Computed values

At the MACE-MPA-0 (machine-learned potential) level, V3IrNi3Si5 [R3m] shows a bulk modulus B of 134 GPa.

According to B1WC, SrPb3Po4 [Pm-3m] has a computed energy band gap of 0.94 eV.

According to r2SCAN, Ba2GaO3Br [P4/nmm] has a CBM effective mass of 0.37 mₑ.

At the PET-OMat-S (machine-learned potential) level, ordered TiIn0.8Ga0.2 [P4/mmm] shows an average volume per atom of 18.5 Å³/atom.

According to MACE-MPA-0 (machine-learned potential), intermetallic Mn3Bi [Cmcm] (remark: without LO-TO splitting) has a highest Γ-point phonon frequency of 200 cm^-1.

At the PET-OMat-S (machine-learned potential) level, KYCl2Br2 [R3m] shows an average volume per atom of 31.5 Å³/atom.

According to vdW-DF-C09, intermetallic IrSn [P2_1/c] (remark: doubtful: it includes the strain energy of another functional's geometry) has an enthalpy of formation of -0.02 eV atom⁻¹.

At the rVV10 level, C8H32B6CrO2 [P21/c] (at 4.5 GPa) (remark: not the ground state; doubtful: a reported test of magnetic order or of stability may not show what is said of it) shows a magnetic moment of 0.04 μB per atom.

According to r2SCAN, HgAlInS2Te2 [C2] has a CBM effective mass of 0.18 mₑ.

At the r2SCAN+D3(BJ) level, carbon disulfide (CS2) [Cmce] (under 0.5 GPa) (remark: doubtful) shows a unit cell dimension c of 9.116 Å. In experiments on CS2 (Cmce), a = 6.344, b = 5.524, c = 8.997 Å (single crystal, 143 K, single-crystal X-ray diffraction, on the paper's own axes).

According to AK13, intermetallic BaBi [P-6m2] has a hole eff. mass (directional harmonic avg.) of 0.873 mₑ.

At the PBEsol level, the lutetium platinum oxide Lu2Pt2O7 [Fd-3m] (-3.6% (111) biaxial strain, out-of-plane dimension fixed) shows a CBM effective mass of 1.11 mₑ.